Computed values

rigid-ion Morse (force field) predicts that ordered Mg$_{0.5}$Zn$_{0.5}$O (space group R3m, no. 160) (+0.5% biaxial strain in the (0001) plane) has an energy relative to the unstrained cell of 0.430 meV/atom and a mean in-plane stress, positive in tension of 1.152 GPa.
SCAN predicts that Se$_{3}$Cl$_{2}$ (space group P2$_{1}$/c, no. 14) (+2.4% uniaxial strain along [100], other dimensions held) (remark: doubtful) has a hole mass (harmonic mean over directions) of 1.707 m_e.
GFN1-xTB (tight binding) gives ordered AgBr$_{0.5}$I$_{0.5}$ (space group R3m, no. 160) a volume of 33.9 Å³/atom.
r2SCAN predicts that a two-dimensional crystal of TaMoSeTe$_{3}$ (remark: doubtful) has a work function of 5.06 eV.
GFN1-xTB (tight binding) gives SnGe$_{4}$Si (space group P3m1, no. 156) (-2.25% biaxial strain in the (11-20) plane) an energy relative to the unstrained cell of 9.538 meV/atom and a mean in-plane stress, positive in tension of -2.527 GPa.
r2SCAN predicts that corundum-type In2O3 (space group R-3c) has a volume of 12.8 Å³/atom. In the lab, In2O3 (R-3c) shows a volume of 12.61 Å³/atom (diffraction).
LDA predicts that AlB$_{3}$N$_{4}$ (space group Pmm2, no. 25) has a volume of 9.7 Å³/atom.
PBEsol gives zincblende AgBr a calculated band gap of 0.89 eV. In the lab, AgBr (Fm-3m) shows a band gap of 2.68 eV (indirect).
r2SCAN gives a two-dimensional crystal of SnSeS a calculated smallest direct gap of 1.671 eV.
PBE+D3(BJ) predicts that W$_{2}$NbVS$_{8}$ (space group Pmm2, no. 25) has a calculated band gap of 0.00 eV.
LDA gives ordered CoGe$_{0.25}$Si$_{0.75}$ (space group R3, no. 146) (+2% uniaxial strain along [11-20]) an energy relative to the unstrained cell of 3.862 meV/atom and a uniaxial stress, positive in tension of 5.753 GPa.
PBE gives CdSnO$_{2}$ (space group P4mm, no. 99) a calculated band gap of 0.55 eV.
CHGNet 0.3.0 (machine-learned potential) predicts that Cu$_{2}$ZnO$_{4}$ (space group I4$_{1}$/amd, no. 141) (-1% biaxial strain in the (110) plane) has a volume of 11.4 Å³/atom.
PBEsol gives PbCdSe$_{2}$ (space group Cm, no. 8) a mean electron mass of 0.20 m_e.
LDA gives CdZnSSe (space group P3m1, no. 156) (-2.4% uniaxial strain along [0001], other dimensions held) (remark: without LO-TO splitting) a top optical phonon of 298 cm-1.
HSE06 gives VSnS$_{4}$ (space group Imma, no. 74) a largest spin moment on one atom of 1.106 μB.
HSE06@PBE gives a two-dimensional crystal of InGe$_{2}$SbS$_{5}$ a calculated smallest direct gap of 1.182 eV.
PBE predicts that ordered Sn$_{0.5}$Ge$_{0.5}$ (space group F$\bar{4}$3m, no. 216) has a volume of 30.0 Å³/atom.
PET-OMat-S (machine-learned potential) predicts that TaSiC$_{2}$ (space group P6$_{3}$mc, no. 186) (remark: without LO-TO splitting) has a top optical phonon of 714 cm-1.
r2SCAN+D3(BJ) gives TeCl$_{2}$ (space group P4$_{2}$/mnm, no. 136) a density of 2.817 g/cm³, a mean distance to the nearest neighbour of 2.629 Å, a lattice constant c of 3.719 Å and a mean distance from the Cl site to its 2 nearest neighbours of 2.629 Å.
PET-OMat-S (machine-learned potential) gives Y$_{6}$AlC$_{2}$Pb (space group P4/mmm, no. 123) (-3% biaxial strain in the (001) plane) an energy relative to the unstrained cell of 27.89 meV/atom and a mean in-plane stress, positive in tension of -6.741 GPa.
GFN1-xTB (tight binding) gives CSi$_{11}$ (space group Cm, no. 8) a volume of 19.9 Å³/atom.
vdW-DF2 predicts that Ba$_{2}$SrTi$_{3}$O$_{9}$ (space group P$\bar{3}$m1, no. 164) (-3% uniaxial strain along [11-20]) has a calculated band gap of 1.65 eV.
LDA predicts that 2H-WSe$_{2}$ (space group P6$_{3}$/mmc, no. 194) (at 2 GPa) (remark: without LO-TO splitting) has a top optical phonon of 310 cm-1. As measured, WSe2 (P63/mmc) at ambient pressure has a highest zone-centre phonon of 310 cm⁻¹ (resonant Raman scattering).